Computed values

Compound & Symmetry & measured & Theory & V/N [Å^3/atom] \\
\hline
O3 Tl2 V1 & Pnma & - & r²SCAN+U & 19.0 \\
NaCuO2 & Cmcm & NaCuO2 (C2/m): volume = 11.44 Å³/atom (diffraction) & r²SCAN+U & 11.4 \\
ordered In0.5Ga0.5As0.5P0.5 & Pmm2 & - & r²SCAN & 24.2 \\
Ga1 H1 Nb1 Ti2 & P4/mmm & - & PBEsol & 13.2 \\
Zn2SnGeN4 & I-4 & - & r²SCANh & 12.3 \\
Ca3Lu2Si3O12 & Ia-3d & - & r²SCAN & 12.1 \\
rock-salt LuS & Fm-3m & volume = 18.85 Å³/atom (diffraction) & r²SCAN & 19.4 \\
Pa1 Te5 & Cmcm & - & vdW-DF-cx & 35.2 \\